Computed values

Sb₅O₇I in P6̄2c, no. 190 / hybrid DFT (HSE06) / calculated least direct gap: 3.56 eV / calculated band gap with spin-orbit coupling: 3.30 eV [expt.: Sb5O7I (2MC, P21/c): optical gap = 3.3 eV (single crystal, 298 K, optical absorption edge)]
gallia in P1, no. 1 / DFT (r2SCAN) / volume: 10.7 Å³ per atom [expt.: Ga2O3 (C2/m): volume = 10.44 Å³/atom (273 K, diffraction)]